DFT results

La2O (space group R-3m)
functional: r²SCAN
highest magnetic moment on any atom: 0.06 Bohr magnetons
saturation magnetic polarisation Js: 0.00 T
absolute DOS spin polarization at EF: 0.00 %

Ba3CrO5 (space group I4/mcm)
functional: r²SCAN
mean atomic volume: 17 Å³/atom

YAlTe3 (space group Cmc21)
functional: r2SCAN+rVV10
formation energy per atom: -1.1 eV atom⁻¹

LaPd2In (space group P63/mmc)
functional: r2SCAN+rVV10
formation energy per atom: -0.8 eV atom⁻¹

CaMg2(PO4)2 (space group P-3)
functional: diffusion Monte Carlo on cohesion (with LDA's fixed nodes)
E_coh (DMC): 5.61 eV atom⁻¹

monoclinic iron monogermanide(310) surface
functional: r²SCAN
specific surface energy: 1.4 J/m²

Li6ZnCl8 (space group Fm-3m), start: r²SCAN
functional: GW (G₀W₀@r2SCAN)
computed bandgap energy: 7.6 eV

tetragonal pentatungsten trisilicide
functional: r²SCAN
density ρ: 14.58 g/cc
decomposition energy (negative if stable): 20 meV per atom
E_coh per atom: 6.89 eV atom⁻¹
electronic density of states at the Fermi level N(EF): 0.46 per eV per atom
expt.: density = 14.4 g/cm³ (298 K)

YAsS4 (space group P-1)
functional: r2SCAN+rVV10
formation energy per atom: -1.0 eV atom⁻¹

vanadyl selenite (VO(SeO3)) (space group P21/c)
functional: r²SCAN
formation energy per atom: -1.7 eV atom⁻¹

TaSiAs (space group P4/nmm)
functional: r²SCAN
magnetization M: 0.0 μ_B/atom

Ba2CrO4 (space group P21/c)
functional: r²SCAN
mean atomic volume: 17 Å³/atom
expt.: Ba2CrO4 (Pna21): volume = 16.76 Å³/atom (diffraction)

CaHfS3 (space group Pnma)
functional: r²SCAN
density ρ: 4.78 g/cc
decomposition energy (negative if stable): 30 meV per atom
E_coh per atom: 5.50 eV atom⁻¹

V7O13 (space group P-1)
functional: HSE
computed Eg (direct): 1.45 eV
density ρ: 4.66 g/cc
decomposition energy (negative if stable): 20 meV per atom

primitive tetragonal YRh4B4
functional: r²SCAN
formation energy per atom: -0.6 eV atom⁻¹

Sr4Nb3O10 (space group I4/mmm)
functional: r²SCAN
bulk modulus B0: 164 GPa

ZnAlSbTe (space group Pmm2)
functional: r2SCAN+rVV10
formation energy per atom: -0.3 eV atom⁻¹

W7Mo(11-20) surface (space group R-3m)
functional: r²SCAN
specific surface energy: 3.5 J/m²

AgGaTeS (space group Cc)
functional: r2SCAN+rVV10
mean atomic volume: 25 Å³/atom

Mg3Cr2S6 (space group P-31c)
functional: r²SCAN
shear modulus: 49.5 GPa
Young's modulus: 123 GPa

La3GaO6 (space group Cmc21)
functional: r²SCAN
bulk modulus B0: 124 GPa

Mg6GeO8 (space group Fm-3m)
functional: G₀W₀@r2SCAN
computed difference between the direct and fundamental G0W0 band gaps without excitonic effects: 0.00 eV

silver hexafluoroaluminate (Ag3AlF6) (space group C2/m)
functional: HSE
computed Eg (direct): 3.30 eV

GaSI (space group Pca21)
functional: derived from G0W0 with the Bethe-Salpeter equation (from r2SCAN) and from G₀W₀@r2SCAN
lowest singlet exciton binding energy as a fraction of the minimum direct G0W0 band gap: 8.1 %

Ti3SbN(010) surface (space group Imma)
functional: r²SCAN
specific surface energy: 1.6 J/m²

LiSiBO4(101) surface (space group I-4)
functional: r2SCAN+rVV10
remark: may be polar
specific surface energy: 1.4 J/m²

HfNb2B4 (space group Immm)
functional: r²SCAN
magnetization M: 0.0 μ_B/atom

matlockite-type barium bromide fluoride (space group P4/nmm)
functional: AFQMC on cohesion (with the RPA's size correction)
atomisation energy per atom calculated with AFQMC: 4.85 eV atom⁻¹
ratio of the correlation contribution to the total cohesive energy: 25 %

Ba2B10O17 (space group P-1)
functional: diffusion Monte Carlo on cohesion (with LDA's fixed nodes)
E_coh (DMC): 6.66 eV atom⁻¹

manganous ferrite (MnFe2O4) (space group Imma)
functional: DFT (HSE06)
HSE06 starting-point band gap for G0W0: 1.23 eV

dilead trioxide (Pb2O3) (space group P21/c)
functional: r²SCAN
formation energy per atom: -1.1 eV atom⁻¹
expt.: formation enthalpy = -491.7 kJ/mol, or -1.019 eV/atom (298 K)

hexagonal molybdenum monophosphide
functional: r²SCAN
mean atomic volume: 14 Å³/atom
expt.: volume = 14.35 Å³/atom (diffraction)